CoCu2Al4 (R-3m) was studied in r²SCAN, where its net spin moment equals 0.1 μB/atom.
RbCuAg2Se2 (C2/m) was studied in HSE06, where its ΔHf equals -0.6 eV per atom.
Within r²SCAN, MnRuNi2Al4 (P4/mmm) is found to have a V/N of 13 Å³/atom.
C4H6N4O3Se2 (P-1) was studied in r2SCAN+D3(BJ), where its electron effective mass equals 2.74 m0.
Within PBEsol, BiSbO4 (Cmmm) is found to have a calculated band gap Eg of 0.9 eV.
MoAl2 (I4/mmm) was studied in MS-B86bl, where its V/N equals 15 Å³/atom.
Pd3S (Cmcm) (+1.5% uniaxial strain along [100]) was studied in r²SCAN, where its density of states within about 0.2 eV of the Fermi energy equals 0.352 states/eV per atom, its energy relative to the unstrained structure equals 1.342 meV atom⁻¹ and its applied uniaxial stress (σ > 0 for tension) equals 1.672 GPa.
Within PBEsol, KTlI2 (R-3m) (at 4 GPa) is found to have an electron effective mass of 0.32 m0.
C34H44 (P-1) (at 3 GPa) was studied in r2SCAN+rVV10 (remark: doubtful), where its harmonic mean of the directional hole effective masses equals 3.763 m0.
Mn2AlB2 MAB phase (-2.4% biaxial strain in the (100) plane) was studied in optPBE-vdW, where its V/N equals 9 Å³/atom. As measured, unstrained Mn2AlB2 (Cmmm) has a volume of 9.35 Å³/atom (diffraction).
CH7Ga3O (P-1) (-2.4% biaxial strain in the (010) plane) was studied in HSE06+D3(BJ) (remark: doubtful), where its harmonic mean of the directional hole effective masses equals 1.067 m0.
VFe5Al4 (P4/mmm) was studied in LDA, where its softest optical mode frequency at q = 0 (negative if unstable) equals 106.3 cm^-1.